Rb2PtS2 (Immm): calculated and measured properties

Volume. Calculations give 26.46 Å³/atom with PET-MAD-S 1.6 (machine-learned potential), 26.46 Å³/atom with HSE12s+SOC, 26.6 Å³/atom with HSE, 25.64 Å³/atom with MACE-MPA-0+D3(BJ) (machine-learned potential), 25.68 Å³/atom with OFR2, 25.78 Å³/atom with r²SCAN+rVV10, 24.44 Å³/atom with LDA, 26.43 Å³/atom with r²SCAN, 25.78 Å³/atom with PET-OMat-S+D3(BJ) (machine-learned potential), 26.44 Å³/atom with r²SCAN+SOC, 27.3 Å³/atom with SevenNet-l3i5 (machine-learned potential), 27.25 Å³/atom with GGA-PBE, 25.63 Å³/atom with PET-OMAD-S (machine-learned potential) and 25.6 Å³/atom with GGA-PBEsol. Measurements give 26.33 Å³/atom (diffraction).